According to GGA-PBEsol, VNiI2F (No. 12) has a mean bond length between the Ni site and its 4 nearest neighbours of 2.578 Å.
According to GGA-PBEsol, VSn2Se6 (P-3m1) has a D(E) averaged from about 0.2 eV below to about 0.2 eV above EF of 0.388 states/eV per atom, a spin polarization near the Fermi level of 67.50 % and a largest local magnetic moment (spin contribution) of 1.389 Bohr magnetons.
According to PBE+D3, rutile SnO2 (P42/mnm) has an average volume per atom of 12 Å³/atom. Experimentally, SnO2 (P42/mnm) has a volume of 11.97 Å³/atom (diffraction).
At the GLLB-SC level, a sheet of PbCdBr4 (in-plane εxx = εyy = -0.5%) shows a computed band-gap energy of 4.7 eV.
According to GFN1-xTB (tight binding), PbSi5N8 (No. 6) (remark: doubtful) has an average electron effective mass of 1.62 mₑ.
According to rigid-ion Morse (force field), Ti3SnO8 (C2/m) (+2.4% biaxial strain in the (001) plane, other dimensions held) has a strain energy of 19.41 meV/atom and an average in-plane stress (σxx + σyy)/2 (tensile > 0) of 11.34 GPa.
According to GGA-PBE, PbGe3Si2N8 (No. 6) (under uniaxial strain of -2.4% in the [010] direction) has an average volume per atom of 13 Å³/atom.
According to vdW-DF-C09, CaCu5-type lanthanum pentanickel (remark: doubtful: the smearing may have much effect on the result) has a spin polarization near the Fermi level of -7.83 % and a largest local magnetic moment (spin contribution) of 0.164 Bohr magnetons.
According to PBE+U, rutile nickel fluoride (No. 136) has an average volume per atom of 11 Å³/atom. In experiments on it, the volume is 11.12 Å³/atom (diffraction).
According to GGA-PBEsol, GeSi15 (P3m1) (+3.6% shear strain between [0001] and [11-20]) has a computed band-gap energy of 0.2 eV.
At the r2SCAN meta-GGA level, Ga4PAs3 (No. 38) ((001) biaxial strain, ε = -1.5%) shows an average volume per atom of 22 Å³/atom.
According to SevenNet-0+D3(BJ) (machine-learned potential), BiSbS2I2 (Pmn21) (+0.5% uniaxial strain along [100]) has an average volume per atom of 29 Å³/atom.
At the GGA-PBEsol level, PtCoPd6 (No. 166) shows a density ρ of 12.90 g/cm³, a mean nearest-neighbor separation of 2.610 Å, a cell parameter a of 4.330 Å, a unit cell dimension c of 21.22 Å and a mean bond length between the Pd site and its 14 nearest neighbours of 2.829 Å.
At the LDA (VWN) level, 1T-titanium diselenide shows a D(E) averaged from about 0.2 eV below to about 0.2 eV above EF of 0.329 states/eV per atom and a ⟨vF⟩ of 4.256 10⁵ m/s.
According to GGA-PBEsol, In2GaSb3 (Imm2) (remark: without LO-TO splitting) has a highest optical phonon frequency at Γ of 204 cm^-1.
At the PBE+D3 level, CaBe2Ge2 (No. 129) shows a D(E) averaged from about 0.2 eV below to about 0.2 eV above EF of 0.134 states/eV per atom.